Computed values

At the DFT-PBEsol level, the cubic aluminum phosphide(110) surface (15.6 Å film) shows a valence band maximum below the vacuum level of 5.71 eV. According to DFT (r2SCAN), the (11-20) surface of Al2PAs (R3m) (11.8 Å film) has a valence band maximum below the vacuum level of 5.79 eV. According to DFT (r2SCAN), the (0001) face of ecandrewsite (zinc metatitanate) (18.4 Å film) has a valence band maximum below the vacuum level of 6.61 eV. According to DFT-PBE, the baddeleyite titanium dioxide(001) surface (4.9 Å film) has a valence band maximum below the vacuum level of 7.45 eV. When TiO2 (P42/mnm) is measured, the ionisation energy is 7.57 eV (single crystal, (001) face, UPS work function plus XPS valence-band edge). At the DFT (LDA) level, the (11-20) surface of ScAlN2 (P3m1) (10.0 Å film) shows a valence band maximum below the vacuum level of 4.59 eV. At the DFT (r2SCAN) level, the (001) surface of alpha-cristobalite SiO2 (P41212) (10.6 Å film) shows a valence band maximum below the vacuum level of 8.41 eV. In experiments on SiO2 (amorphous), the ionisation energy is 9.4 eV. At the PW91 level, a thin film exposing the (001) face of Al<sub>2</sub>O<sub>7</sub>Si<sub>2</sub> (about 9 Å thick (on the ordered crystal's own axes), with Sc for the outermost Al) shows a valence band maximum below the vacuum level of 3.10 eV. According to HSEsol, a neutral W vacancy in a sheet of WS2 (36-atom cell) has a valence band maximum below the vacuum level of 6.06 eV. According to revPBE+D3(BJ), a sheet of PAsO4 has a valence band maximum below the vacuum level of 8.54 eV. According to DFT-PBE, the tetragonal Br<sub>2</sub>CsLi(100) surface (P4/nmm) (15.7 Å film) has a valence band maximum below the vacuum level of 5.94 eV. At the DFT-PBE level, the (100) surface of MgNiF4 (Cmmm) (13.2 Å film) shows a valence band maximum below the vacuum level of 7.04 eV. According to DFT (r2SCAN), the (110) face of cubic Cs<sub>2</sub>SiF<sub>6</sub> (cesium hexafluorosilicate) (Fm-3m) (12.5 Å film) has a valence band maximum below the vacuum level of 8.17 eV. At the DFT (LDA) level, the (11-20) surface of ScAlO3 (R3c) (10.2 Å film) shows a valence band maximum below the vacuum level of 6.97 eV. According to DFT (LDA), the V<sub>Se</sub><sup>×</sup> defect (next to 1 Ga and 2 In) in a sheet of GaInSe<sub>2</sub> (48-atom cell) (remark: doubtful) has a valence band maximum below the vacuum level of 5.46 eV. According to DFT-PBEsol, the hexagonal CaO<sub>2</sub>Sr(11-20) surface (P-6m2) (3.4 Å film) has a valence band maximum below the vacuum level of 1.79 eV. At the DFT (r2SCAN) level, the rhombohedral InKS<sub>2</sub>(11-20) surface (R-3m) (5.9 Å film) shows a valence band maximum below the vacuum level of 4.76 eV. According to DFT (LDA), an atomically thin sheet of γ-indium monoselenide (R3m) (3 layers) (remark: doubtful) has a valence band maximum below the vacuum level of 5.49 eV. At the HSE06@PBE level, the alpha-quartz germanium dioxide(0001) surface (P3<sub>2</sub>21) (9.4 Å film) shows a valence band maximum below the vacuum level of 9.48 eV. At the DFT-PBE level, a sheet of GeSb2Te4 (remark: doubtful) shows a valence band maximum below the vacuum level of 4.55 eV. At the r2SCAN+D3(BJ) level, the (10-11) surface of KSbO3 (R-3) (9.1 Å film) shows a valence band maximum below the vacuum level of 4.91 eV. At the HSE06@PBE level, the rhombohedral InN<sub>2</sub>Y(11-20) surface (R-3m) (6.9 Å film) shows a valence band maximum below the vacuum level of 4.55 eV. At the BLYP level, the monoclinic GeSi<sub>2</sub>(001) surface (C2/c) (16.2 Å film, hydrogen-capped) shows a valence band maximum below the vacuum level of 4.29 eV. At the HSE06@PBE level, the wurtzite zinc oxide(10-10) surface (5.7 Å film) shows a valence band maximum below the vacuum level of 7.40 eV. Measurements on the (10-10) surface of ZnO (P63mc) find an ionisation energy of 7.82 eV ((10-10) face). According to HSE06@PBE, the monoclinic GeO<sub>4</sub>Si(001) surface (P2<sub>1</sub>) (14.1 Å film) has a valence band maximum below the vacuum level of 9.51 eV. According to DFT (r2SCAN), the (110) surface of CsKF2 (P4/mmm) (8.6 Å film) has a valence band maximum below the vacuum level of 5.53 eV. According to DFT-PBEsol, the rhombohedral Ge<sub>2</sub>SbV(11-20) surface (R3m) (3.6 Å film) has a valence band maximum below the vacuum level of 4.78 eV. According to DFT (LDA), a sheet of WMo2S3Se3 (Cm) (1 layer) (remark: doubtful) has a valence band maximum below the vacuum level of 5.27 eV. At the DFT (LDA) level, the monoclinic B<sub>2</sub>FeNi(010) surface (P2<sub>1</sub>/m) (7.5 Å film) (remark: doubtful) shows a valence band maximum below the vacuum level of 5.50 eV. At the DFT-PBE level, the trigonal GaInNSb(11-20) surface (P3m1) (3.9 Å film) shows a valence band maximum below the vacuum level of 4.74 eV. At the HSE06@PBE level, an atomically thin sheet of trigonal SSeW (P-3m1) (4 layers) shows a valence band maximum below the vacuum level of 4.62 eV. At the PBE+D4 level, the (100) surface of Ga4AlP5 (Imm2) (7.8 Å film) shows a valence band maximum below the vacuum level of 5.44 eV. According to DFT-PBE, the (110) surface of zinc-blende InSb (F-43m) (9.3 Å film) has a valence band maximum below the vacuum level of 4.57 eV. Measurements on the (110) surface of InSb (F-43m) find an ionisation energy of 4.77 eV (single crystal, (110) face, 300 K, p-type, 5e14 cm-3, photoelectric emission).